First-principles data

| compound | space group | system | method | remark | result | experiment |
|---|---|---|---|---|---|---|
| cubic Ti-Fe-Co compound Ti4FeCo3 | Im-3m, no. 229 | - | EAM (force field) | - | VRH shear modulus G 37.69 GPa; aggregate Young's modulus Y (VRH) 103.3 GPa; maximum zone-centre phonon frequency ω_max of the modelled cell 313.0 cm⁻¹; ΔE_mix vs. Pm-3m TiFe and Pm-3m TiCo -7.573 meV per atom; Poisson's ratio νH in the Hill approximation 0.370; longitudinal sound velocity vl (polycrystalline) 5.423 km/s | - |
| PtSeTe | P3m1 | - | DFT-PBE | - | cell length a 3.955 Å; unit cell dimension c 5.234 Å | - |
| CdI2-type FeI2 | - | - | rVV10 | - | cell length a 4.046 Å; unit cell dimension c 6.708 Å; volumetric mass density 5.408 g/cm^3; average distance from each atom to its closest neighbor 2.851 Å; mean spacing of neighbouring layers 6.708 Å | a = 4.04, c = 6.74 Å (CdI2 type), density = 5.315 g/cm³ |
| rhombohedral Al2CS(11-20) surface | R3m, no. 160 | 8.7 Å thick layer | PET-OMAD-S+D3(BJ) (machine-learned potential) | - | surface energy 1.59 J/m² | - |
| rhombohedral PbSnSSe | R3m, no. 160 | - | DFT-PBEsol | - | calculated occupied-unoccupied gap 0.089 eV | - |
| tetragonal copper zinc tin sulfide (Cu2ZnSnS4) | I-4, no. 82 | cadmium substitutional on copper (site 1 of 2), +2% biaxial strain in the (001) plane, 1/8 doping | DFT-PBEsol | - | cell length a 5.490 Å; unit cell dimension c 10.70 Å; average of the 4 shortest interatomic distances from the doping site 2.517 Å; lattice volume change on a per-atom basis 2.243 % | - |
| vacancy-ordered double perovskite Cs2SnCl6 | Fm-3m | (111) surface, 18.6 Å film | HSE06@PBE | - | calculated minimum direct band gap 4.147 eV | bulk Cs2SnCl6 (Fm-3m): optical gap = 4.66 eV (diffuse reflectance) |
| orthorhombic Pt-Cu compound PtCu4(001) surface | Immm, no. 71 | 6.5 Å thick layer | SevenNet-l3i5 (machine-learned potential) | - | surface energy 1.86 J/m² | - |
| tetragonal ruthenium nickel silicide (RuNi2Si6) | I4/mmm, no. 139 | - | DFT-PBE | - | volume 14.0 Å³/atom | - |
| stannite Cu2HgSiTe4 | - | antimony substitutional on mercury, on 1 of 4 sublattice sites | DFT-PBEsol | doubtful | cell spin magnetic moment 0.382 μ_B; largest on-site spin moment 0.086 μ_B | - |
| monoclinic Li2SO4(001) surface | - | 7.9 Å thick layer | DFT (LDA) | - | CBM depth below vacuum 1.43 eV | - |
| monoclinic indium gallium aluminum arsenide (InGaAlAs3) | Pm, no. 6 | neutral antisite aluminum on the gallium sublattice (site 1 of 2), 24-atom host supercell | DFT-r2SCAN | - | calculated width of the largest electronic gap close to EF 1.090 eV; calculated occupied-unoccupied gap 1.090 eV | - |
| monoclinic indium gallium aluminum phosphide (InGa2AlP4) | C2, no. 5 | - | DFT-PBEsol | - | formation energy -0.39 eV per atom | - |
| tetragonal gallium antimonide (GaSb) | I-4m2, no. 119 | neutral antimony vacancy, biaxial ε∥ = +3% on (001), 32 atoms/cell | DFT-PBEsol | - | average displacement of first-nearest-neighbor atoms away from the defect site -0.213 Å; max. displacement of host atoms 0.743 Å | - |
| In | - | (111) film, about 9 Å thick, with W for the outermost In | DFT-PBEsol | - | work function 4.36 eV | - |
| trigonal TaWS2Se2 | P3m1, no. 156 | - | rSCAN | - | electronic DOS in a window of about ±0.4 eV centered on the Fermi energy 0.342 states/eV per atom | - |
| tetragonal scandium indium nitride (ScInN2) | P4/mmm, no. 123 | - | DFT-PBE | - | volume 12.3 Å³/atom | - |
| trigonal gallium scandium nitride (GaSc2N3) | P3m1, no. 156 | neutral scandium vacancy (site 3 of 4), 36-atom host supercell | DFT-HSE06 | - | calculated width of the largest electronic gap close to EF 0.557 eV; calculated occupied-unoccupied gap 0.000 eV; cell spin magnetic moment 3 μ_B; largest on-site spin moment 0.648 μ_B | - |
| FeCo2 | P-3m1 | (0001) surface, 12.3 Å film | optB88-vdW | - | magnetic moment 1.95 Bohr magnetons per atom | - |
| cubic platinum arsenide (PtAs2) | Pa-3, no. 205 | - | optB88-vdW | doubtful: it includes the strain energy of another functional's geometry | formation energy -0.47 eV per atom | formation enthalpy = -175.7 kJ/mol (powder, 298 K, torsion effusion decomposition pressures) |
| rhombohedral lead titanium chloride (PbTiCl6) | R3, no. 146 | sheet, 1L | DFT-PBEsol | doubtful | E_vac − E_VBM 7.56 eV | - |
| orthorhombic ScVSiGe(010) surface | Pmc2_1, no. 26 | 10.1 Å thick layer | DFT-PBEsol | - | work function 4.31 eV | - |
| rhombohedral GeIn2Te4 | R3m, no. 160 | sheet, 1L | DFT (LDA) | - | cleavage energy Ecl 0.27 J/m² | - |
| tetragonal Fe-Co-Pt-Ni compound FeCoPtNi(110) surface | P4mm, no. 99 | 3.7 Å thick layer | DFT-PBE | - | magnetic moment 1.53 Bohr magnetons per atom | - |